Computed values

According to PBEsol, tetragonal Sn3Si7 (space group I-4m2, No. 119) (+0.75% uniaxial strain along [001]) has a V/N of 24 Å^3/atom. According to HSE06@PBE, rhombohedral PbCdSe2 (space group R3m, No. 160) (at 2 GPa) has a calculated minimum direct energy gap of 2.131 eV. According to CHGNet 0.3.0 (machine-learned potential), trigonal Si2CGe (space group P3m1, No. 156) (+1.5% uniaxial strain along [1-100]) has an E(ε) − E(0) of 0.657 meV/atom and a uniaxial stress (+ tensile, − compressive) of 0.974 GPa. According to PBEsol, cubic ErCuSn (space group F-43m, No. 216) (on the lattice of ErAuSn) has a mean nearest-neighbor separation of 2.883 Å and an avg. NN distance at the Cu site (8 neighbors) of 2.883 Å. At the PBEsol level, orthorhombic Hf3ZrO8 (space group Pmm2, No. 25) (-0.5% uniaxial strain along [001]) shows an electron effective mass of 0.77 m_0. According to PBEsol, cubic InAg3 (space group Fm-3m, No. 225) has a density of states N(E) averaged over approximately EF ± 0.2 eV of 0.264 states/eV per atom, an elastic stiffness constant C11 of 101.2 GPa, an elastic stiffness constant C12 of 104.1 GPa and an elastic stiffness constant C44 of 58.82 GPa. According to optB88-vdW, rhombohedral NbSSe (space group R3m, No. 160) (on the lattice of MoSSe) has a density of states N(E) averaged over approximately EF ± 0.2 eV of 0.889 states/eV per atom, a mean Fermi velocity ⟨vF⟩ of 2.299 10⁵ m/s, a Voigt–Reuss–Hill shear modulus of 24.65 GPa, an E_Hill of 65.10 GPa, an elastic stiffness constant C11 of 190.4 GPa and an elastic stiffness constant C12 of 70.88 GPa. According to PET-OMat-S (machine-learned potential), tetragonal Sn2GeSi (space group P-4m2, No. 115) (-1% biaxial strain in the (001) plane) has an E(ε) − E(0) of 1.513 meV/atom and a mean in-plane stress σ∥ (positive = tensile) of -0.847 GPa. At the PBE level, rhombohedral Sc6InN7 (space group R-3m, No. 166) (+0.75% uniaxial strain along [11-20]) (remark: doubtful: the gap is so narrow that the bands may be inverted) shows a direction-averaged hole mass mh (harmonic mean) of 0.389 m_0. According to PBE, monoclinic HfZrO4 (space group Pc, No. 7) has a calculated E_gap of 3.9 eV. According to PBE, trigonal CoCu (space group P3m1, No. 156) (-0.5% biaxial strain in the (0001) plane) has a V/N of 11 Å^3/atom. In experiments on LaInO3 (Pnma), the volume is 13.97 Å³/atom (295 K, diffraction). At the PBE level, orthorhombic LaInO3 (space group Pnma) shows a V/N of 14 Å^3/atom. At the PBE+U level, tetragonal Hg2Co2OF6 (space group I41/amd, No. 141) shows an a-axis lattice constant of 7.526 Å and a length of lattice vector c of 10.54 Å. As measured, Cs2NaYBr6 (Fm-3m) has a volume of 36.12 Å³/atom (diffraction). At the RPBE level, elpasolite Cs2NaYBr6 (space group Fm-3m, No. 225) shows a V/N of 41 Å^3/atom. According to PBE, trigonal Ga5ScN6 (space group P3m1, No. 156) (on the lattice of Ga5AlN6) has a lowest q = 0 optical phonon frequency ν_opt (minus sign if imaginary) of 55.45 cm^-1, an orientationally averaged electronic relative permittivity εr,∞ of 5.998, a n_avg (long-wavelength limit, mean over directions) of 2.449 and an optical birefringence (extraordinary minus ordinary) of 0.004. At the SevenNet-0 (machine-learned potential) level, ZrSn3S7Te (space group R3m) shows a ΔEf of -0.6 eV per atom.